CdPdF6 (R-3): calculated and measured properties

### Volume
| source | value | notes |
|---|---|---|
| measured | 13.40 Å³/atom | diffraction |
| DFT (PBE) | 14.86 Å³/atom | calculated |
| r2SCAN+rVV10 | 13.02 Å³/atom | calculated |
| PET-OMAD-S (machine-learned potential) | 13.7 Å³/atom | calculated |
| DFT-LDA | 12.54 Å³/atom | calculated |
| r2SCAN meta-GGA | 13.51 Å³/atom | calculated |
| optB88-vdW | 13.42 Å³/atom | calculated |
| DFT (PBEsol) | 13.62 Å³/atom | calculated |

### Density
| source | value | notes |
|---|---|---|
| measured | 5.07 g/cm³ | LiSbF6 type, direct density measurement |
| measured | 5.16 g/cm³ | LiSbF6 type, X-ray |
| DFT (PBEsol) | 5.072 g/cm³ | calculated |
| r2SCAN meta-GGA | 5.114 g/cm³ | calculated |
| r2SCAN+rVV10 | 5.3 g/cm³ | calculated |

### Lattice constant c
| source | value | notes |
|---|---|---|
| measured | 14.39 Å | - |
| r2SCAN meta-GGA | 14.46 Å | calculated |
| DFT (PBEsol) | 14.39 Å | calculated |